Simulation summary

As measured, HfO2 (phase not stated) has a Poisson's ratio of 0.2.
Task: estimate the r²SCAN+D3(BJ)-ATM result for rutile HfO2.
Answer: elastic stiffness c33 491.6 GPa, elastic stiffness c44 109.5 GPa and Voigt-Reuss-Hill Poisson ratio ν_VRH 0.296

Q: What does PBEsol give for Li2HfN2 (space group P-3m1)?
A: The elastic stiffness c33 is 205.0 GPa, the elastic stiffness c44 is 114.5 GPa, the Voigt-Reuss-Hill Poisson ratio ν_VRH is 0.161, the isotropic aggregate V_P is 6.455 km/s, the polycrystalline transverse sound velocity is 4.105 km/s and the Debye temperature derived from elastic moduli is 629.0 K.

Q: What does rVV10 give for BaSnO2 (space group P4mm, No. 99)?
A: The elastic stiffness c33 is 43.88 GPa, the elastic stiffness c44 is 28.56 GPa and the Voigt-Reuss-Hill Poisson ratio ν_VRH is 0.342.

Task: estimate the PBEsol result for TaN (space group P63/mmc, No. 194).
Answer: elastic stiffness c33 819.5 GPa and elastic stiffness c44 267.2 GPa

Task: estimate the r2SCAN result for PbSrGe2O6 (space group P4/mmm, No. 123).
Answer: elastic stiffness c33 315.5 GPa and elastic stiffness c44 159.6 GPa

In the lab, PtSe2 (layered, P-3m1) shows a C33 of 31.8 GPa (film, low-frequency Raman and coherent phonon spectroscopy).
Task: estimate the rVV10 result for sudovikovite (PtSe2).
Answer: elastic stiffness c33 42.36 GPa and elastic stiffness c44 27.21 GPa

Q: What does PBEsol give for Mg3S2Se (space group I-4m2)?
A: The elastic stiffness c33 is 65.63 GPa, the elastic stiffness c44 is 25.69 GPa, the Voigt-Reuss-Hill Poisson ratio ν_VRH is 0.359, the isotropic aggregate V_P is 5.541 km/s, the polycrystalline transverse sound velocity is 2.602 km/s and the Debye temperature derived from elastic moduli is 303.6 K.

Q: What does PBE give for ScInO3 (space group R32, No. 155)?
A: The elastic stiffness c33 is 224.4 GPa, the elastic stiffness c44 is 65.02 GPa, the Voigt-Reuss-Hill Poisson ratio ν_VRH is 0.320, the isotropic aggregate V_P is 6.774 km/s, the polycrystalline transverse sound velocity is 3.489 km/s and the Debye temperature derived from elastic moduli is 500.0 K.

Q: What does PBE give for InGaN2 (space group P3m1, No. 156)?
A: The elastic stiffness c33 is 284.8 GPa, the elastic stiffness c44 is 59.14 GPa, the Voigt-Reuss-Hill Poisson ratio ν_VRH is 0.286, the H_V (empirical estimate) is 10.49 GPa, the isotropic aggregate V_P is 6.038 km/s and the polycrystalline transverse sound velocity is 3.308 km/s.

Task: estimate the GFN1-xTB (tight binding) result for TaW2MoS8 (space group P3m1, No. 156) (remark: doubtful: it relaxed to a cell whose proportions differ from the given one's by over 8%).
Answer: elastic stiffness c33 86.56 GPa, elastic stiffness c44 6.38 GPa and Voigt-Reuss-Hill Poisson ratio ν_VRH 0.302

Q: What does WC give for Cu2InGaO4 (space group P-3m1, No. 164)?
A: The elastic stiffness c33 is 392.1 GPa, the elastic stiffness c44 is 16.87 GPa, the Voigt-Reuss-Hill Poisson ratio ν_VRH is 0.378, the isotropic aggregate V_P is 5.597 km/s, the polycrystalline transverse sound velocity is 2.482 km/s and the Debye temperature derived from elastic moduli is 359.6 K.

In experiments on ZnO (P63mc), the Poisson's ratio is 0.36 (polycrystal, 298 K) and the longitudinal speed of sound is 6.33 km/s. In experiments on ZnO (ZnO structure, P63mc), the transverse speed of sound is 2.8 km/s (polycrystal). In experiments on ZnO (wurtzite, P63mc), the Debye temperature is 416 K (extrapolated to 0 K).
Task: estimate the PBEsol+D3 result for ZnO (space group P42/mnm, No. 136).
Answer: elastic stiffness c33 244.4 GPa, elastic stiffness c44 31.66 GPa, Voigt-Reuss-Hill Poisson ratio ν_VRH 0.406, isotropic aggregate V_P 5.671 km/s, polycrystalline transverse sound velocity 2.258 km/s and Debye temperature derived from elastic moduli 331.4 K

Q: What does LDA give for Bi2O2Se (space group I4/mmm, No. 139)?
A: The elastic stiffness c33 is 133.9 GPa and the elastic stiffness c44 is 23.10 GPa.

Task: estimate the PBE result for Al3P2Sb (space group P3m1, No. 156).
Answer: elastic stiffness c33 139.5 GPa, elastic stiffness c44 33.51 GPa, Voigt-Reuss-Hill Poisson ratio ν_VRH 0.258, H_V (empirical estimate) 5.868 GPa, isotropic aggregate V_P 6.215 km/s and polycrystalline transverse sound velocity 3.547 km/s

Task: estimate the GFN1-xTB (tight binding) result for Ge4SnC3 (space group P3m1, No. 156).
Answer: elastic stiffness c33 241.6 GPa and elastic stiffness c44 32.44 GPa

Q: What does PBEsol give for Ba2ScSbO6 (space group P4/mmm)?
A: The elastic stiffness c33 is 253.5 GPa, the elastic stiffness c44 is 87.74 GPa, the Voigt-Reuss-Hill Poisson ratio ν_VRH is 0.229, the isotropic aggregate V_P is 6.446 km/s, the polycrystalline transverse sound velocity is 3.822 km/s and the Debye temperature derived from elastic moduli is 525.1 K.

Q: What does GFN1-xTB (tight binding) give for SnC5Si2 (space group P3m1, No. 156)?
A: The elastic stiffness c33 is 476.6 GPa and the elastic stiffness c44 is 74.71 GPa.

Task: estimate the PBE result for MgHg2N2 (space group P-3m1, No. 164).
Answer: elastic stiffness c33 139.3 GPa, elastic stiffness c44 28.65 GPa, Voigt-Reuss-Hill Poisson ratio ν_VRH 0.342, isotropic aggregate V_P 3.613 km/s, polycrystalline transverse sound velocity 1.770 km/s and Debye temperature derived from elastic moduli 241.7 K

Task: estimate the PBEsol result for MgZnSe2 (space group R-3m, No. 166).
Answer: elastic stiffness c33 133.0 GPa and elastic stiffness c44 33.47 GPa

Task: estimate the rev-vdW-DF2 result for WMoSe2Te2 (space group P-6m2, No. 187).
Answer: elastic stiffness c33 49.15 GPa, elastic stiffness c44 18.60 GPa and Voigt-Reuss-Hill Poisson ratio ν_VRH 0.199

Q: What does r2SCAN give for GeCuPF (space group P4/mmm, No. 123)?
A: The elastic stiffness c33 is 315.4 GPa, the elastic stiffness c44 is 33.45 GPa, the Voigt-Reuss-Hill Poisson ratio ν_VRH is 0.255, the isotropic aggregate V_P is 5.491 km/s, the polycrystalline transverse sound velocity is 3.148 km/s and the Debye temperature derived from elastic moduli is 425.5 K.

Q: What does PBEsol give for InGaAlP3 (space group P3m1) (on the lattice of InGaAlAs3)?
A: The elastic stiffness c33 is 111.5 GPa, the elastic stiffness c44 is 34.80 GPa, the Voigt-Reuss-Hill Poisson ratio ν_VRH is 0.168, the isotropic aggregate V_P is 5.299 km/s, the polycrystalline transverse sound velocity is 3.347 km/s and the Debye temperature derived from elastic moduli is 377.2 K.

Task: estimate the PBEsol result for Zr3Sn3N8 (space group R-3m, No. 166).
Answer: elastic stiffness c33 312.8 GPa, elastic stiffness c44 64.97 GPa, Voigt-Reuss-Hill Poisson ratio ν_VRH 0.328, isotropic aggregate V_P 6.696 km/s, polycrystalline transverse sound velocity 3.389 km/s and Debye temperature derived from elastic moduli 476.4 K

Q: What does PBEsol give for GaAl2P3 (space group P3m1, No. 156)?
A: The elastic stiffness c33 is 169.1 GPa and the elastic stiffness c44 is 42.25 GPa.